With DFT-PBEsol, we obtain for tetragonal TiCo4Al3 (#123) (+1.2% isotropic strain within the (110) plane) a mean atomic volume of 11.8 Å³ per atom.
Measurements on unstrained TaS2 (Fmm2) find a volume of 35.06 Å³/atom (diffraction). Calculations on 6R-tantalum disulfide (under uniaxial strain of -1.6% in the [1-100] direction) with r²SCAN+D3(BJ) yield a mean atomic volume of 19.0 Å³ per atom.
Experiment gives SnS (Fm-3m) at ambient pressure a volume of 24.39 Å³/atom (diffraction). Calculations on rock-salt SnS (Fm-3m) (at 3 GPa) with revTPSS yield a mean atomic volume of 23.2 Å³ per atom.
With DFT-r2SCAN, we obtain for trigonal SrRh2S6 (#162) a mean atomic volume of 20.0 Å³ per atom.